Calculated properties

Formula & Space group & System & Method & Result & lab value \\
\hline
Bi(IO3)(SO4) & P21/c & window: 700 1400 & DFT (r2SCAN) & frequency of the most intense Raman mode in the 700–1400 cm⁻¹ range 718 cm⁻¹; dS/dΩ of the strongest Raman line within 700–1400 cm⁻¹ 986.4 10⁻⁹ per cm and steradian; total Raman efficiency S$_{tot}$ in the 700–1400 cm⁻¹ window without LO lines 1776.4 10⁻⁹ per cm and steradian; Raman area ratio A$_{peak}$/A$_{total}$ (strongest peak within 700–1400 cm⁻¹ over full spectrum) 29 %; maximum zone-center phonon frequency without the nonanalytic correction 1173 cm⁻¹ & - \\
Ca$_3$ReN$_3$ & Cmcm & - & DFT (r2SCAN) & net spin moment 0.00 μ_B/atom & - \\
Ag$_2$InGaTe$_3$Se & P1 & (10$\bar{1}$) face & DFT (r2SCAN) & E$_{surf}$ 0.29 J/m2 & - \\
kesterite-type Cu$_2$MgSnSe$_4$ & - & - & DFT (r2SCAN) & r2SCAN phonon thermal conductivity in the a direction at room temperature from Boltzmann transport theory 4.43 W/(m·K); lattice thermal cond. κ$_{latt}$ ∥ b (T = 300 K, r2SCAN, Boltzmann eq.) 4.43 W/(m·K); c-axis phonon thermal conductivity κ$_{ph}$ at room temperature (Boltzmann transport equation, r²SCAN meta-GGA) 4.67 W/(m·K); phonon MFP at 50% of cumulative κ$_L$ at room temperature from the Boltzmann transport equation with r2SCAN 168.1 nm; direction-averaged phonon thermal conductivity of the isotopically pure crystal at room temperature from the Boltzmann transport equation with r2SCAN 4.56 W/(m·K); four-phonon contribution to the total scattering rate of heat-carrying phonons at room temperature (BTE, r2SCAN) 16.2 % & - \\
TlAuO$_2$ & Imma & - & DFT (r2SCAN) & elastic shear modulus 20 GPa; E-modulus 56 GPa & - \\
Ba$_2$NbSbO$_6$ & R3 & - & DFT (r2SCAN) & net spin moment 0.00 μ_B/atom & - \\
CaTiO$_2$ & P6$_3$/mmc & - & hybrid DFT (HSE06) & calculated band-gap energy 1.24 eV & - \\
Al$_3$O$_3$N & P6$_3$/m & - & r2SCAN, at 300 K with vibrations & mean atomic volume at room temperature (r²SCAN, lattice vibrations included) 11.74 Å³/atom & - \\
ordered WGe$_{0.25}$Si$_{1.75}$ & P4mm & - & DFT (r2SCAN) & ρ$_{calc}$ 10.21 g/cc; energy relative to competing phases 29 meV/atom; energy of cohesion 5.95 eV/atom; electronic DOS g(E$_F$) 0.06 per eV per atom & - \\
Mn$_3$Co$_2$Ni & P$\bar{3}$m1 & (10$\bar{1}$2) face & DFT (r2SCAN) & work function Φ 4.35 eV & - \\
ScSeS & P-1 & - & hybrid DFT (HSE06) & calculated band-gap energy 1.94 eV & - \\
KIrTe2 & R-3m & carriers: electrons & PBEsol, with HSE06's band energies & electron density-of-states effective mass (HSE06) 1.01 m_0 & - \\
YbSe$_2$ & Pa$\bar{3}$ & - & DFT (r2SCAN) & elastic shear modulus 17 GPa; E-modulus 45 GPa & - \\
LuCuO$_3$ & Pbcm & - & r2SCAN+U+rVV10 with independent particles and r2SCAN+U+rVV10's gap, at long wavelengths & static birefringence Δn (IPA) 0.580; long-wavelength refractive index (IPA) 2.83 & - \\
Hf$_3$Ti$_2$Si$_3$B & P6$_3$/mcm & - & DFT (r2SCAN) & formation energy -0.87 eV/atom & - \\
Lu2CoMnO6 & P21/c & - & r2SCAN+U & ρ$_{calc}$ 8.72 g/cc; energy relative to competing phases -3 meV/atom & - \\
Ni3Sb & Pmmn & - & DFT (r2SCAN) & direction-averaged CLTE at room temperature (full QHA with r2SCAN) 16.2 ppm/K; r²SCAN fraction of the positive part of CTE(300 K) compensated by modes with γ$_i$ < 0 0.00 % & - \\
Pt$_7$Hf$_6$SnS$_{28}$ & R$\bar{3}$ & - & r2SCAN+rVV10 & ρ$_{calc}$ 6.42 g/cc; energy relative to competing phases 25 meV/atom; energy of cohesion 5.12 eV/atom & - \\
Ti4NbN4 & I4/m & - & DFT (r2SCAN) & formation energy -1.71 eV/atom & - \\
Ti$_4$ZnCdCa$_2$O$_{12}$ & Pmmn & - & r2SCANh & average volume per atom 10.7 Å³/atom & - \\
Na3NbO4 & P2/c & - & r2SCAN+rVV10 & average volume per atom 11.9 Å³/atom & Na3NbO4 (C2/m): volume 12.25 Å³/atom (300 K, diffraction) \\
MnCoNiSi & F$\bar{4}$3m & - & DFT (r2SCAN) & average volume per atom 11.4 Å³/atom & - \\
Nb$_3$VO$_5$ & P$\bar{1}$ & - & r2SCAN+U & calculated band-gap energy 1.09 eV & - \\
Sr$_{14}$Ge$_{11}$N$_6$ & Pmmn & - & r2SCAN+rVV10 & bulk modulus 52 GPa & - \\
LiScSi & Pnma & - & DFT (r2SCAN) & bulk modulus 64 GPa & - \\
Ta3NbMo2C2N4 & Amm2 & - & DFT (r2SCAN) & ρ$_{calc}$ 11.78 g/cc; energy relative to competing phases 30 meV/atom; energy of cohesion 7.26 eV/atom; electronic DOS g(E$_F$) 0.13 per eV per atom & - \\
HfSnO$_4$ & P2/c & - & DFT (r2SCAN) & elastic shear modulus 88 GPa; E-modulus 230 GPa & - \\
Cr4TiMoN6 & Pmmn & - & DFT (r2SCAN) & elastic shear modulus 197 GPa; E-modulus 482 GPa & - \\
NaPb$_2$LaSnSe$_5$ & P1 & (1$\bar{1}$0) face & DFT (r2SCAN) & E$_{surf}$ 0.31 J/m2 & - \\
Mo$_2$CrSi$_2$B$_6$P$_{12}$ & C2 & - & hybrid DFT (HSE06) & calculated direct band gap 0.37 eV; ρ$_{calc}$ 3.42 g/cc; energy relative to competing phases 304 meV/atom & - \\
YMgAlB$_6$ & Pmma & spin-orbit: if heavy & DFT (r2SCAN) & r2SCAN resistivity of a square wire of width 8 nm at room temperature, including any spin-orbit correction 16.3 uOhm cm & - \\
BaCu$_2$O$_2$ & I4$_1$/amd & temperature: 300, bands: hse06, carriers: holes, doping: 19 & phonons at Γ and the response to a field (r2SCAN+U) & ε$_s$ (AMSET input) 13.8; effective energy of the polar optical phonons 25 meV & - \\